Benchmark for CaNiSi2O6 clinopyroxene

Volume. Calculations give 10.81 Å³/atom with r2SCAN+U+rVV10, 11.16 Å³/atom with rigid-ion Morse (force field), 11.37 Å³/atom with MACE-MPA-0 (machine-learned potential), 10.84 Å³/atom with r2SCANh, 11.29 Å³/atom with PBE+U, 11.28 Å³/atom with GGA-PBE, 10.89 Å³/atom with r²SCAN, 11 Å³/atom with HSE06, 10.93 Å³/atom with r2SCAN+U and 11.31 Å³/atom with PET-OMat-S (machine-learned potential). In the lab it is 10.89 Å³/atom (diffraction) and 10.88 Å³/atom (diffraction).

Static dielectric constant. Calculations give 8.2 with r2SCAN+U, with HSE06's ε∞ and 8.22 with r2SCAN+U and HSE06. In the lab it is 8.3 (monoclinic C2/c, ceramic, at 8-12 GHz, corrected for porosity) and 9.05 (ceramic, at 1 MHz, 94.8% dense, not porosity corrected).

Bulk modulus. Calculations give 126 GPa with r²SCAN, 131 GPa with r2SCAN+U+rVV10 and 125 GPa with r2SCAN+U. Experiment gives 124 GPa (single crystal, single-crystal X-ray P-V data to 7.76 GPa).